When the (100) surface of La2SeS2 [Pnma] is calculated with DFT-r2SCAN (remark: on (100), N next to La, H to Se), the r2SCAN activation energy for NH3 dissociation from the gas phase is 0.28 eV, the activation barrier E_a for NH3(ads) dissociation calculated with the r2SCAN functional is 1.26 eV, the transition-state (TS) energy for NH3 splitting at the r2SCAN level is 0.28 eV and the E_ads(dissociated NH3, adjacent fragments, r2SCAN) is 0.17 eV. When NaLuP2S6 [C2] is calculated with DD-r2SCANH with spin-orbit coupling, the computed band gap is 4.30 eV. We ran r2SCAN+rVV10 on Mn(SO4)(SeO3) [P-3] and found that its largest site-resolved magnetic moment is 2.46 Bohr magnetons, its magnetic polarization J is 0.00 T and its energy gain of the FM state over the most stable alternative spin configuration is -7 meV per magnetic atom. When Nb8Sn3C6 [P-6m2] is calculated with r2SCAN+rVV10, the magnetic moment is 0.00 Bohr magnetons per atom. We ran r2SCAN+rVV10 on Cs5LaBi4Te10 [C2/m] and found that its D_calc is 5.91 g/cm3, its energy above the convex hull of competing phases is 5 meV per atom and its atomisation energy per atom is 3.11 eV/atom. When gamma-P3N5 [Imm2] is calculated with DFT-r2SCAN, the elastic shear modulus is 129 GPa and the elastic modulus is 299 GPa. We ran DFT-r2SCAN on Na2CuP [Pnma] and found that its cell volume per atom is 22.0 A^3/atom. In the lab, Na2CuP (Cmcm) shows a volume of 20.05 Å³/atom (diffraction). When Ti4S5 [P63/mmc] is calculated with r2SCAN+rVV10, the cell volume per atom is 16.2 A^3/atom. When NbVO5 [P4/n] is calculated with DFT-HSE06, the computed E_g (direct) is 3.42 eV. When CuAlTe2 [Pca2_1] is calculated with r2SCAN+rVV10, the D_calc is 5.14 g/cm3, the energy above the convex hull of competing phases is 76 meV per atom and the atomisation energy per atom is 3.54 eV/atom. Experimentally, CuAlTe2 (chalcopyrite, I-42d) has a density of 5.5 g/cm³. When the (0001) surface of Mg32TeSe25S6 [P3m1] is calculated with DFT-r2SCAN, the surface energy σ is 0.61 J m-2. When BaPbBiSbO6 [P2_1] is calculated with DFT-HSE06, the computed band gap is 3.06 eV.